We ran PBEsol on Sn₃SeTe₂ (space group C2/c) (-1.6% isotropic strain within the (001) plane) and found that its cell volume per atom is 29 Å³ per atom.

When Fe₃Co₃PdNi₅ (space group Pmm2) (under 12 GPa) is calculated with SOGGA, the net magnetic moment μ is 1.4 μ_B/atom.

When Kr (space group Fm-3m) is calculated with SevenNet-0+D3(BJ) (machine-learned potential), the cell volume per atom is 52 Å³ per atom.

In experiments on UPd2Al3 (P6/mmm), the ordered moment is 0.85 μB (hexagonal, for U). When UPd₂Al₃ (space group P6/mmm) is calculated with HSE06 (remark: not the ground state), the density of states within about 0.2 eV of the Fermi energy is 0.336 states/eV per atom, the spin polarization near the Fermi level is -9.77 % and the largest local spin magnetic moment μ_spin is 2.462 μ_B.

When HfNbInC (space group P-3m1) is calculated with HSE06, the elastic constant C33 is 276.8 GPa, the elastic constant C44 is 104.5 GPa, the Poisson's ratio (Voigt–Reuss–Hill average) is 0.214, the longitudinal sound speed in the polycrystalline material is 5.491 km s⁻¹, the aggregate shear-wave velocity VS is 3.312 km s⁻¹ and the Debye temperature ΘD from the average sound velocity is 427.4 K.

When Ti₃Co₂Ni (space group C2/c) (under uniaxial strain of -2.25% in the [001] direction) is calculated with r2SCAN, the density of states within about 0.4 eV of the Fermi energy is 0.598 states/eV per atom, the total energy per atom referenced to zero strain is 5.020 meV atom⁻¹ and the stress along the uniaxial loading direction (positive for tension) is -5.016 GPa.

When Sn2PtS6 (space group P-3m1) is calculated with BEEF-vdW, the cell volume per atom is 24 Å³ per atom.

We ran HSE06 on C6H12N2O4Sn (space group C2/c) (remark: doubtful: it includes the strain energy of another functional's geometry) and found that its enthalpy of formation is -0.5 eV/atom.